Simulation summary

Task: estimate the PBE result for the (10-10) surface of RhCo2 (P-3m1) (film thickness 4.5 Å).
Answer: average nearest-neighbor distance 2.422 Å, slab thickness between the outermost nuclei 3.290 Å and min. internuclear distance 2.368 Å

Q: What does PBEsol give for a thin film exposing the (001) face of hafnium dioxide (roughly 10 Å in thickness, outermost O sites occupied by S)?
A: The IP is 7.0 eV.

Task: estimate the PBEsol result for HfZrSiGeO8 (I-4).
Answer: E_form -2.9 eV atom⁻¹

Q: What does PET-OMat-S (machine-learned potential) give for PtNiSi (P3m1)?
A: The K_0 is 165 GPa.

Task: estimate the PBEsol result for the (100) surface of TiCoSi (Pnma) (film thickness 12.1 Å).
Answer: N(E) within ~0.2 eV of E_F 0.918 states/eV per atom

Task: estimate the PW91 result for Sc2PCl3 (P4/mmm) (remark: doubtful).
Answer: N(E) within ~0.4 eV of E_F 0.282 states/eV per atom

Q: What does r2SCAN give for the (010) surface of Ge5Si (Imm2) (H-passivated thin film, t = 6.0 Å)?
A: The IP is 4.8 eV.

Task: estimate the PBEsol result for ZrSiC2 (Cm).
Answer: directional harmonic mean hole mass ⟨1/m_h*⟩⁻¹ 1.546 mₑ

Q: What does PBEsol give for a sulfur dopant on an arsenic site (6-fold site) in a sheet of arsenic(III) telluride (1 out of 12) (remark: doubtful)?
A: The energy of substitution is 1.2 eV.

Q: What does PET-MAD-S 1.6 (machine-learned potential) give for the (001) surface of PdNiGe (P4/nmm) (12.4 Å film)?
A: The surface energy per unit area is 1.2 J m-2.

Task: estimate the LDA result for the (10-10) surface of elemental ruthenium (film thickness 9.3 Å).
Answer: work function φ 5.1 eV
As measured, it has a work function of 4.6 eV (single crystal, (10-10) face, recommended from several methods).

Q: What does r2SCAN give for Ca6HfO8 (Fm-3m)?
A: The calculated max. energy gap near E_F is 4.756 eV and the calculated gap between the highest occupied and lowest unoccupied levels is 4.756 eV.

Q: What does MS2 give for NaGaSe2 (I4/mcm) (remark: doubtful: it includes the strain energy of another functional's geometry)?
A: The E_form is -0.9 eV atom⁻¹.

Task: estimate the PBEsol result for a neutral Ta vacancy in TaNb4N5 (P-6m2) (40-atom cell).
Answer: N(E) within ~0.4 eV of E_F 0.222 states/eV per atom

Q: What does PBEsol give for the (001) surface of Ruddlesden-Popper barium orthoplumbate (I4/mmm) (film thickness 6.6 Å)?
A: The calculated VBM–CBM gap is 1.6 eV.
Experimentally, Ba2PbO4 (I4/mmm) has an optical gap of 1.45 eV (from a Tauc plot, at an unstated temperature, by diffuse reflectance, on a powder).

Task: estimate the LDA result for an antimony dopant on a sulfur site (site 6 of 7) in NbMo3S7Se (P3m1) (1 out of 21) (remark: doubtful).
Answer: N(E) within ~0.4 eV of E_F 0.189 states/eV per atom